DFT results

Compound; Symmetry; System; Theory; Remark; Result; expt.
Ca4Si2Se7S; Pm; -; r2SCAN; -; CBM effective mass 0.55 m_e; -
InSeF; C2/m; -; LDA; -; volume 20.1 Å³/atom; -
InGaAl2N4; Amm2; biaxial ε∥ = -0.5%, (001) plane; MACE-MPA-0 (machine-learned potential); -; volume 12.0 Å³/atom; -
BaGeP2Se8; C2/m; -; vdW-DF-cx; -; near-Fermi-level density of states (DOS, window half-width ≈ 0.4 eV) 0.356 states/eV per atom; -
LiI; P-3m1; -0.5% [1-100] uniaxial strain; rev-vdW-DF2; without LO-TO splitting; highest phonon wavenumber at q = 0 (without LO–TO splitting) 298 1/cm; LiI (Fm-3m): highest zone-centre phonon 144 cm⁻¹ (film, far-infrared transmission)
HfNbSn; I4mm; -; optB88-vdW; -; "near-Fermi-level density of states (DOS, window half-width ≈ 0.2 eV) 0.964 states/eV per atom; avg. Fermi velocity vF 2.474 10⁵ m/s"; -
CdRuNiPb; F-43m; -; LDA; -; "near-Fermi-level density of states (DOS, window half-width ≈ 0.2 eV) 0.631 states/eV per atom; avg. Fermi velocity vF 4.199 10⁵ m/s"; -
Cd3ZnSe4; Cm; -; PBEsol; -; formation energy from the elements -0.58 eV atom⁻¹; -
Zn5S2SeTe2; C2/m; -; PBEsol; -; near-Fermi-level density of states (DOS, window half-width ≈ 0.2 eV) 0.184 states/eV per atom; -
VMoSe3Te; P3m1; on the lattice of TaMoSe3Te; optB88-vdW; -; "near-Fermi-level density of states (DOS, window half-width ≈ 0.2 eV) 0.323 states/eV per atom; spin polarization ratio near the Fermi energy -63.91 %; highest spin moment of any atom 0.905 Bohr magnetons"; -
TiZrS3Se; Cm; -; HSE06+D3(BJ); -; calculated Eg 0.70 eV; -
MnGe; P213; -; PBEsol+DMFT; -; "maximum long-time d-shell magnetic moment in the paramagnetic phase 1.851 Bohr magnetons; instantaneous d-shell moment (maximum over sites) 2.606 Bohr magnetons; ratio of the quasiparticle effective mass to the band mass 4.031"; -
CsRbAg2Se2; P4mm; -; r²SCAN+D3(BJ); -; lowest ω_opt(Γ) (< 0 if imaginary) 32.13 1/cm; -
IrPtAl2; Cmme; -; BEEF-vdW; -; volume 14.7 Å³/atom; -
ScAuO2; R-3m; biaxial ε∥ = +3%, (0001) plane; AM05; -; volume 14.2 Å³/atom; -
AlInWO6; P312; -; HSE06; -; formation energy from the elements -2.14 eV atom⁻¹; -
La2Y2Pt2O; I4/mmm; -; r²SCAN-L; doubtful: the average over energy may be far from the value at the Fermi level itself, and can even change the other way; near-Fermi-level density of states (DOS, window half-width ≈ 0.2 eV) 0.753 states/eV per atom; -
GeSi6C; P3m1; +1.5% biaxial strain in the (0001) plane; LDA; without LO-TO splitting; highest phonon wavenumber at q = 0 (without LO–TO splitting) 642 1/cm; -
V2Ru; P-3m1; keeping the Ta2Ru lattice; r2SCAN; -; "near-Fermi-level density of states (DOS, window half-width ≈ 0.2 eV) 0.698 states/eV per atom; Drude plasma energy ħω_p averaged over directions 3.540 eV; basal-plane Drude plasma energy ħω_p 3.403 eV; Drude plasma energy ħω_p along the c axis 3.798 eV; ρ × λ (directional average) 17.02 10⁻¹⁶ Ω m²; in-plane ρ0 × λ (⊥ c) 18.31 10⁻¹⁶ Ω m²"; -
CdHgZn2S4; R3m; -3% [11-20] uniaxial strain; LDA; -; volume 21.3 Å³/atom; -
MgInCu; P4/nmm; -; HSE06; doubtful: it includes the strain energy of another functional's geometry; formation energy from the elements -0.05 eV atom⁻¹; -
NiPtTe10; C2/m; -; HISS; -; "near-Fermi-level density of states (DOS, window half-width ≈ 0.4 eV) 0.262 states/eV per atom; formation energy referenced to the P2/m phases of PtTe5 and NiTe5 3.885 meV/atom"; -
Hf2C; P-31m; -; r2SCAN; -; volume 16.2 Å³/atom; -
Y4Si3Ge; Cm; -; r2SCAN; without LO-TO splitting; highest phonon wavenumber at q = 0 (without LO–TO splitting) 328 1/cm; -
ZrRuGa; P-62m; -; PET-OMat-S (machine-learned potential); -; volume 16.7 Å³/atom; -
InAl6Sb7; R3m; -; PBEsol; doubtful; CBM effective mass 0.27 m_e; -
Ti3Ta2NbW3Al3; Cmm2; -; PBEsol; -; volume 16.1 Å³/atom; -
IrCuZn4Si2; P-6m2; -; r2SCAN; -; near-Fermi-level density of states (DOS, window half-width ≈ 0.2 eV) 0.261 states/eV per atom; -
InNbO4; C2/m; -; PET-MAD-S 1.6 (machine-learned potential); -; volume 14.3 Å³/atom; InNbO4 (P2/c): volume 11.96 Å³/atom (diffraction)
Al2ScPd3; P4/mmm; -; optB88-vdW; -; near-Fermi-level density of states (DOS, window half-width ≈ 0.2 eV) 0.470 states/eV per atom; -
La2O3; Pnma; -; B3LYP+SOC; -; calculated minimum direct energy gap 4.518 eV; La2O3 (C-form, Ia-3): optical gap 5.6 eV (film, onset of strong absorption, UV absorption edge)
anti-CdI2-type Ti2O; P-3m1; sheared by +1.5% between the [11-20] and [1-100] axes; r2SCAN; -; calculated Eg 0.00 eV; -